MgCu2SiSSe3 (Cm), Te substituting for S, 1 in 4
functional: hybrid DFT (HSE06)
calculated widest band gap in the vicinity of the Fermi level: 1.928 eV
calculated ε(lowest unoccupied) − ε(highest occupied): 1.928 eV

N2 O1 Zr2 (I4/mmm), neutral interstitial Zr, cell size N_atoms = 25
functional: DFT (r2SCAN)
remark: doubtful: the moment doesn't fit the electron count, so bands are partly filled on this k-mesh
total magnetization of the cell: 1.778 Bohr magnetons
maximum site-projected spin moment: 0.526 Bohr magnetons

Sc2TaNbGe2, (001) film, about 15 Å thick, with Ti for the outermost Sc
functional: DFT-PBEsol
average nearest-neighbor distance: 2.759 angstrom
thickness d from the bottommost to the topmost atom: 11.79 angstrom
nearest-neighbour distance from a substitution site to the rest of the slab: 2.750 angstrom

F6 Mo1 Sr1 (P312)
functional: hybrid DFT (HSE06)
calculated widest band gap in the vicinity of the Fermi level: 4.074 eV
calculated ε(lowest unoccupied) − ε(highest occupied): 2.280 eV
maximum site-projected spin moment: 1.298 Bohr magnetons

Co3 Fe2 Mn1 Ni6 (P2/m), neutral Fe-on-Co antisite defect (next to 2 Co, 2 Fe, 2 Mn and 6 Ni), 24-atom supercell, referenced to the pure elements
functional: SevenNet-0 (machine-learned potential)
energy of formation: 0.10 eV

Heusler MnCo2Si (Fm-3m), As substituting for Si, 1 in 8
functional: PET-OMat-S (machine-learned potential)
energy of substitution: 1.24 eV

(001)-oriented Al5 Fe1 surface (Pmma), thickness t = 13.9 Å
functional: DFT (LDA)
work function φ: 4.36 eV

Al3 Fe1 Si2 (I4cm), neutral vacancy on the Fe sublattice, cell size N_atoms = 24
functional: AM05
mean density of states in a window of roughly ±0.4 eV centred on E_F: 0.343 states/eV per atom

(110)-oriented Ru3 Ti4 W1 surface (P4/mmm), thickness t = 8.6 Å
functional: DFT-PBEsol
calculated band-gap energy: 0.00 eV

KNO2 (P21/c), (010) surface, 4.8 Å film
functional: DFT (r2SCAN)
CBM depth below vacuum: 2.18 eV

Ag16 Ca6 N1 (Im3̄m)
functional: hybrid DFT (HSE06)
mean density of states in a window of roughly ±0.4 eV centred on E_F: 0.318 states/eV per atom

ordered Hf₀.₅Zr₀.₅Sb₀.₅As₀.₅ (P3̄m1), neutral interstitial Sb, cell size N_atoms = 32
functional: DFT (r2SCAN)
mean density of states in a window of roughly ±0.4 eV centred on E_F: 0.381 states/eV per atom

(010)-oriented Bi2 Cl1 In1 S4 surface (C2/m), thickness t = 3.9 Å
functional: DFT-PBEsol
calculated minimum direct energy gap: 2.230 eV

TiNb7 (I4/mmm), (100) surface, 6.9 Å film
functional: hybrid DFT (HSE06)
calculated band-gap energy: 0.00 eV
experimental value: bulk Nb0.875Ti0.125 (alloy, Im-3m): band gap 0 eV (a metal, no gap)

S1 Se2 (C2), substitutional I on the S site, 1 in every 18 substituted
functional: PBEsol+D3
calculated widest band gap in the vicinity of the Fermi level: 0.744 eV
calculated ε(lowest unoccupied) − ε(highest occupied): 0.000 eV

(001)-oriented rock-salt TaC surface, thickness t = 4.4 Å
functional: DFT-PBEsol
work function φ: 3.33 eV
experimental value: work function 4.3 eV ((001) face, experiment quoted from Aizawa)

CaMgGa3 (I-4m2), (100) surface, 6.3 Å film
functional: DFT (r2SCAN)
remark: doubtful: the cells may differ in a second way, such as a distortion that only some of them made, so their differences needn't come from the stated change
slab thickness d between the centres of the outermost atoms: 4.650 angstrom

(112̄0)-oriented C1 N1 Ta1 Ti1 surface (R3m), thickness t = 4.6 Å
functional: BEEF-vdW
remark: doubtful: it includes the strain energy of another functional's geometry
surface energy σ: 3.13 J m-2

Ba3 Li1 O9 Ru2 (P3̄m1), neutral vacancy on the O sublattice (next to 1 Ru), cell size N_atoms = 30
functional: DFT (r2SCAN)
average outward relaxation of the first-neighbor shell around the defect: 0.165 angstrom
largest displacement magnitude among host-lattice atoms: 0.312 angstrom

ordered In₀.₂Ga₀.₂Al₀.₆P (R3m)
functional: DFT (LDA)
remark: doubtful: it includes the strain energy of another functional's geometry
E_form: -0.46 eV/atom

CrB-type ScSi (Cmcm), (100) surface, 5.9 Å film
functional: DFT (LDA)
remark: doubtful: it includes the strain energy of another functional's geometry
surface energy σ: 2.12 J m-2

P1 S3 Zn1 (P1̄), freestanding sheet, 2 layers thick
functional: rVV10
remark: doubtful
directional harmonic mean hole mass ⟨1/m_h*⟩⁻¹: 1.423 m₀

(010)-oriented Rb2 Se5 surface (C2/m), thickness t = 12.7 Å
functional: DFT (r2SCAN)
ionisation energy: 4.47 eV

Ca4 Ge1 O8 Pb1 (Cmmm)
functional: SevenNet-l3i5 (machine-learned potential)
E_form: -2.16 eV/atom